At the PET-MAD-S 1.6+D3(BJ) (machine-learned potential) level, rhombohedral In2O3 (uniaxial [1-100] strain of -3%) shows a cell volume per atom of 12.5 Å3/atom. In experiments on unstrained In2O3 (R-3c), the volume is 12.61 Å³/atom (diffraction).
At the r2SCAN+D3(BJ)-ATM level, C18H14O2S2 (space group P-1) (at 1 GPa) shows a cell volume per atom of 9.6 Å3/atom. In experiments on C18H14O2S2 (P-1) at ambient pressure, the volume is 10.94 Å³/atom (293 K, diffraction).
At the DFT (PBEsol) level, α-Zn3P2 (space group P42/nmc) (-2.4% uniaxial strain along [001]) shows a cell volume per atom of 17.8 Å3/atom. Measurements on unstrained Zn3P2 (P42/nmc) find a volume of 18.59 Å³/atom (diffraction).
At the hybrid DFT (HSE06) level, Zr3GaC (space group Pm-3m, No. 221) shows a cell volume per atom of 18.0 Å3/atom.
According to hybrid DFT (HSE06), Nb3MoC4 (space group I4/mmm, No. 139) has a cell volume per atom of 10.8 Å3/atom.
According to r2SCAN+rVV10, Ga3AsSeS2 (space group Cm) has a cell volume per atom of 23.1 Å3/atom.
According to hybrid DFT (HSE06), Ga3Al4P6As (space group R3m, No. 160) has a cell volume per atom of 20.7 Å3/atom.
At the PBEsol+D3(BJ) level, CuGaSiTe4 (space group I-4, No. 82) shows a cell volume per atom of 27.6 Å3/atom.